Computed values

1. MgCdZn6O8 (space group Imm2): GGA-PBE computed E<sub>gap</sub> 0.86 eV
2. monoclinic Mo<sub>6</sub>C<sub>5</sub>(110) surface (space group C2/m), 4.4 Å thick film: GGA-PBEsol surface energy per unit area 2.52 J/m2
3. AuGaAl (space group R-3m): GGA-PBE density of electronic states g(E) within roughly 0.4 eV on either side of the Fermi level 0.278 states/eV per atom
4. LaMn2Si2 (space group I4/mmm): BLYP density of electronic states g(E) within roughly 0.2 eV on either side of the Fermi level 0.621 states/eV per atom, spin polarization ratio near the Fermi energy -3.18 %, maximum local spin moment 1.754 Bohr magnetons; vs observed: ordered moment 2.74 μB (for Mn, 4.2 K, neutron powder diffraction)
5. orthorhombic AlScN<sub>2</sub> (space group Pmn2<sub>1</sub>): DFT-LDA (remark: doubtful: it relaxed to a cell whose proportions differ from the given one's by over 8%) average volume per atom 11.3 Å3/atom
6. monoclinic SiGe (space group P2/m), Bi<sub>Ge</sub> center (next to 1 Ge and 3 Si), site fraction 1/12: GGA-PBE a 6.953 angstrom, lattice parameter b 4.011 angstrom, c-axis lattice parameter 9.799 angstrom, doped-site bond distance d<sub>avg</sub>, averaged over the 4 nearest neighbours 2.690 angstrom, volume change per atom 3.101 %
7. monoclinic Ti<sub>2</sub>Pb<sub>2</sub>P<sub>3</sub>F<sub>3</sub> (space group P2/m), Si<sub>P</sub> center (site 1 of 2), site fraction 1/9: DFT-LDA (remark: doubtful) density of electronic states g(E) within roughly 0.4 eV on either side of the Fermi level 0.439 states/eV per atom
8. rhombohedral lithium hexafluoroniobate (space group R-3), Mo<sub>Nb</sub> center, site fraction 1/4: GGA-PBEsol total spin magnetic moment of the cell 1 Bohr magnetons, maximum local spin moment 0.806 Bohr magnetons
9. In3Al2P3As2 (space group Cm): GGA-PBEsol computed maximum gap around the Fermi energy 0.959 eV, computed energy separation between the highest filled and lowest empty states 0.959 eV
10. orthorhombic VNb<sub>3</sub>O<sub>8</sub> (space group Immm): r2SCAN meta-GGA density of electronic states g(E) within roughly 0.4 eV on either side of the Fermi level 0.281 states/eV per atom, spin polarization ratio near the Fermi energy 62.75 %, maximum local spin moment 2.170 Bohr magnetons
11. monoclinic SnSi<sub>3</sub>CGe<sub>3</sub> (space group Cm): GGA-PBEsol (remark: without LO-TO splitting) highest Γ-point phonon frequency 747 cm⁻¹
12. ferroelectric lithium tantalate (space group R3c): HSE06@PBE computed E<sub>gap</sub> 5.65 eV; vs observed: band gap 4.7 eV
13. monoclinic Zn<sub>4</sub>CdMgO<sub>6</sub> (space group Cm): r2SCAN meta-GGA average electron effective mass 0.20 m_0
14. monoclinic PdTiSi<sub>2</sub>(100) surface (space group P2<sub>1</sub>/m), 9.7 Å thick film: GGA-PBEsol density of electronic states g(E) within roughly 0.2 eV on either side of the Fermi level 0.503 states/eV per atom
15. W4S7Se (space group P3m1), P substituting for Se, 1 in 4: r2SCAN+rVV10 substitution energy 1.34 eV
16. hexagonal Mg<sub>2</sub>Cs<sub>2</sub>Br<sub>3</sub>I<sub>3</sub> (space group P-6m2): BLYP+D3 orientationally averaged effective hole mass (harmonic average) 1.078 m_0, Hill shear modulus 10.13 GPa, modulus of elasticity (Hill average) 25.85 GPa, C<sub>11</sub> 34.66 GPa, C<sub>12</sub> 12.58 GPa, C<sub>13</sub> 8.29 GPa